Computed values

compound & symmetry & system & method & remark & result & observed \\
\hline
MnBi2Te4 & R-3m & +3% biaxial strain in the (0001) plane, other dimensions held & rev-vdW-DF2 & - & total magnetic moment per atom 0.71 μB/atom & - \\
trigonal ordered Cd₀.₅Zn₀.₅S₀.₇₅Se₀.₂₅ & P3m1 & - & Stillinger-Weber (force field) & - & lowest q = 0 optical phonon frequency ν_opt (minus sign if imaginary) 30.85 1/cm & - \\
GeSiO4 & Cmmm & on the lattice of SnSiO4 & hybrid DFT (HSE06) & - & computed minimum direct band gap 2.554 eV & - \\
hexagonal PbCaP & P-6m2 & - & DFT (PBE) & - & average DOS within approximately ±0.2 eV of the Fermi level 0.398 states/eV per atom; average Fermi velocity 6.173 10⁵ m/s & - \\
cubic calcium boride & Pm-3m & (110)-plane biaxial strain: +1.6% & PET-OMat-S+D3(BJ) (machine-learned potential) & - & atomic volume 10.1 A^3/atom & unstrained CaB6 (Pm-3m): volume 10.21 Å³/atom (diffraction) \\
monoclinic ZrGeSi₄N₈ & Pm & - & DFT (PBE) & without LO-TO splitting & highest Γ-point phonon frequency 1039 1/cm & - \\
glaserite-type K₁.₅Na₀.₅CrO₄ & - & -3% axial strain in the [0001] direction & SevenNet-l3i5 (machine-learned potential) & - & energy difference ΔE with respect to the unstrained lattice 2.923 meV atom⁻¹; longitudinal stress in uniaxial tension (+) or compression (−) -1.950 GPa & - \\
B1 indium(II) selenide & - & - & DFT (r2SCAN) & doubtful: it includes the strain energy of another functional's geometry & total energy with respect to the P-6m2 structure 126.6 meV atom⁻¹ & - \\
orthorhombic TiCsSSe & Pmm2 & - & DFT (LDA) & - & D_calc 3.895 g cm⁻³; avg. NN distance r_NN 2.570 angstrom; a-axis length 3.916 angstrom; lattice parameter b 4.074 angstrom; lattice constant c 7.798 angstrom; average of the 4 shortest interatomic distances from the Cs site 3.304 angstrom & - \\
B27 titanium monosilicide & - & +0.75% axial strain in the [001] direction & DFT (PBE) & - & atomic volume 15.0 A^3/atom & - \\
orthorhombic MoW₂O₉ & Cmmm & - & DFT (PBEsol) & - & Debye temperature from elastic wave velocities 601.4 K & - \\
alpha-Zr & P63/mmc & - & DFT (PBEsol) & - & atomic volume 22.4 A^3/atom & volume 23.28 Å³/atom (diffraction) \\
monoclinic Mo₆WC₇ & Cm & - & DFT (PBE) & - & formation energy -0.19 eV atom⁻¹ & - \\
tetragonal Ti₂SnBa₃O₉ & P4/mmm & - & RPBE & doubtful: it includes the strain energy of another functional's geometry & formation energy -2.54 eV atom⁻¹ & - \\
tetragonal CrWCN & I-4m2 & 4 GPa & DFT (PBEsol) & - & a-axis length 4.194 angstrom; lattice constant c 8.427 angstrom; D_calc 11.73 g cm⁻³; avg. NN distance r_NN 2.055 angstrom; minimum first-shell distance around C 2.041 angstrom; longest C–neighbour distance in the first coordination sphere 2.173 angstrom & - \\
monoclinic Ni₃PdSi₄ & Pm & (001)-plane biaxial strain: +1.5% & DFT (PBEsol) & - & longest Ni–neighbour distance in the first coordination sphere 2.781 angstrom; strain perpendicular to the (001) plane -1.441 % & - \\
orthorhombic ZnNiV & Imm2 & - & DFT (PBEsol) & - & D_calc 8.063 g cm⁻³; avg. NN distance r_NN 2.501 angstrom; a-axis length 2.517 angstrom; lattice parameter b 3.791 angstrom; lattice constant c 7.555 angstrom; average of the 12 shortest interatomic distances from the Zn site 2.571 angstrom & - \\
orthorhombic Sn₂AsBr & Amm2 & 1.5 GPa & rVV10 & - & average Fermi velocity 4.208 10⁵ m/s & - \\
CdZnSeTe & R3m & -2.4% biaxial strain in the (10-10) plane & HSE06+D3(BJ)-ATM & - & computed band-gap energy 1.54 eV & - \\
orthorhombic HfNa₃F₈ & Cmcm & (010)-plane biaxial strain: -4.5% & DFT (PBE) & - & energy difference ΔE with respect to the unstrained lattice 17.21 meV atom⁻¹; average of the two in-plane principal stresses (tension taken as positive) -3.713 GPa & - \\
trigonal V₅Ta₂TiC₄ & P3m1 & (0001)-plane biaxial strain: -4.5% & MACE-MPA-0 (machine-learned potential) & - & energy difference ΔE with respect to the unstrained lattice 68.50 meV atom⁻¹; average of the two in-plane principal stresses (tension taken as positive) -22.06 GPa & - \\
trigonal Al₂InSc₃N₆ & P3m1 & 4 GPa & HSEsol & - & computed band-gap energy 1.55 eV & - \\
ZrTiO4 & Pc & +1.5% uniaxial strain along [100] & DFT (r2SCAN) & - & computed band-gap energy 3.28 eV & unstrained ZrTiO4 (alloy, Pbcn): band gap 3.65 eV (diffuse reflectance at room temperature) \\
hexagonal FeBa₃N₃ & P6₃/m & (0001)-plane biaxial strain: -3% & MACE-MPA-0 (machine-learned potential) & - & atomic volume 22.3 A^3/atom & - \\
VSSe & - & sheet & DFT (PBEsol) & - & average DOS within approximately ±0.2 eV of the Fermi level 0.696 states/eV per atom; spin polarisation in the vicinity of the Fermi level -4.48 %; largest on-site spin moment 0.331 μ_B & - \\
trigonal ordered GaP₀.₅As₀.₅ & P3m1 & - & DFT (r2SCAN) & - & a-axis length 3.930 angstrom; lattice constant c 19.25 angstrom; D_calc 4.748 g cm⁻³; avg. NN distance r_NN 2.386 angstrom; minimum first-shell distance around Ga 2.357 angstrom; longest Ga–neighbour distance in the first coordination sphere 2.451 angstrom & - \\
tetragonal AlAg₂Ir₂As & P4mm & - & PET-MAD-S 1.6 (machine-learned potential) & - & formation energy -0.20 eV atom⁻¹ & - \\
tetragonal AlCuNi & I4mm & (100)-plane biaxial strain: +1% & SCAN & - & average DOS within approximately ±0.2 eV of the Fermi level 0.440 states/eV per atom; average Fermi velocity 6.526 10⁵ m/s & - \\
trigonal In₂AgNiPd & P3m1 & (0001) in-plane biaxial strain of +1.5%, no out-of-plane cell relaxation & MACE-MPA-0 (machine-learned potential) & - & energy difference ΔE with respect to the unstrained lattice 5.138 meV atom⁻¹; average of the two in-plane principal stresses (tension taken as positive) 2.804 GPa & - \\
trigonal ordered InP₀.₂₅As₀.₇₅ & P3m1 & - & GFN1-xTB (tight binding) & - & incompressibility 56 GPa & - \\
CdPbS2 & P4/mmm & at 6 GPa & PET-MAD-S 1.6 (machine-learned potential) & - & atomic volume 21.8 A^3/atom & - \\
TlScS2 & P63/mmc & - & DFT (PBEsol) & - & atomic volume 22.2 A^3/atom & - \\